DFT (r2SCAN) predicts that Mo6Re (C2/m, #12) has an atomic volume of 15.5 Å3/atom. hybrid DFT (HSE06) predicts that cubic Hf3N4 (I-43d, #220) has an atomic volume of 10.7 Å3/atom. As measured, it has a volume of 10.75 Å³/atom (diffraction). r²SCANh gives Ca3Ag8PdV16O48 (P4) an atomic volume of 14.1 Å3/atom. HSEsol predicts that AuInSe2 (I-42m, #121) has an atomic volume of 28.0 Å3/atom. DFT (r2SCAN) predicts that Ca5Cu6PbP6 (P-31m, #162) has an atomic volume of 18.7 Å3/atom. DFT (PBEsol) predicts that LaPd3Si (P4mm, #99) has an atomic volume of 18.2 Å3/atom. r²SCAN+rVV10 predicts that Mn3In2Cl8 (C2/m, #12) has an atomic volume of 27.0 Å3/atom. hybrid DFT (HSE06) gives ZnGa2GeP4 (I-42m, #121) an atomic volume of 20.2 Å3/atom. r²SCAN+rVV10 predicts that LiMgScTe3 (P6322) has an atomic volume of 25.4 Å3/atom. DFT (r2SCAN) predicts that Ir19Al16Si26 (C2) has an atomic volume of 15.1 Å3/atom. DFT (r2SCAN) predicts that Mg3Co2Ge (Fd-3m, #227) has an atomic volume of 15.6 Å3/atom. hybrid DFT (HSE06) predicts that double perovskite Ca3TeO6 has an atomic volume of 13.0 Å3/atom. B3LYP gives LiPa3O8 (I4/mmm, #139) an atomic volume of 12.8 Å3/atom. DFT (r2SCAN) predicts that Co8Ge (C2/m, #12) has an atomic volume of 11.2 Å3/atom. DFT (r2SCAN) predicts that Ga11ZrO18 (Cm, #8) has an atomic volume of 11.0 Å3/atom. DFT (r2SCAN) predicts that BaMg2Au4 (I4/mmm, #139) has an atomic volume of 21.6 Å3/atom.